compound & symmetry & system & expt. & method & remark & result \\
\hline
GaAlS$_3$ & P-1 & - & - & HSE06@PBE & - & calculated widest band gap in the vicinity of the Fermi level 2.443 eV; calculated highest occupied to lowest unoccupied eigenvalue gap 2.443 eV \\
ordered W$_{0.5}$Mo$_{0.5}$Se$_2$ & P-6m2 & with +0.75% equibiaxial strain applied parallel to (0001) & W0.5Mo0.5Se2 (monolayer, P63/mmc): optical gap = 1.57 eV (monolayer, 300 K, photoluminescence) & HSE & - & calculated widest band gap in the vicinity of the Fermi level 1.257 eV; calculated highest occupied to lowest unoccupied eigenvalue gap 1.257 eV \\
ordered PbTe$_{0.5}$Se$_{0.5}$ & P4/mmm & - & - & rev-vdW-DF2 & - & shear modulus (VRH average) 26.09 GPa; Hill-averaged Young's modulus 65.66 GPa; enthalpy of mixing ΔH$_{mix}$ from the Fm-3m end members PbSe and PbTe 32.42 meV per atom; ν$_H$ 0.258 \\
InGa$_3$Se$_3$S & P3m1 & In-site Pb (PbIn), at a (0001) biaxial strain of +2% (ordered structure's axes), site fraction 1/4 & - & PBE+D3(BJ) & doubtful: the moment doesn't fit the electron count, so bands are partly filled on this k-mesh & total spin moment m$_s$ of the cell 0.667 μB; highest spin magnetic moment among all atomic sites 0.099 μB \\
TiSi2-type titanium digermanide(100) slab & - & slab thickness = 7.5 Å & - & MS2 & doubtful: it includes the strain energy of another functional's geometry & surface energy 1.88 J/m^2 \\
Rh2As & Fm-3m & - & - & GGA-PBEsol & - & DOS near E$_F$ (about ±0.4 eV) 0.388 states/eV per atom \\
FeCo$_5$(11-20) slab & P-6m2 & slab thickness = 4.9 Å & - & r²SCAN & - & highest spin magnetic moment among all atomic sites 3.085 μB \\
VTi$_3$Si$_4$ & Pmmm & Ti-site Hf (Hf$_{\mathrm{Ti}}$) (site 3 of 3), 1 out of 12 & - & GGA-PBEsol & - & DOS near E$_F$ (about ±0.4 eV) 0.639 states/eV per atom \\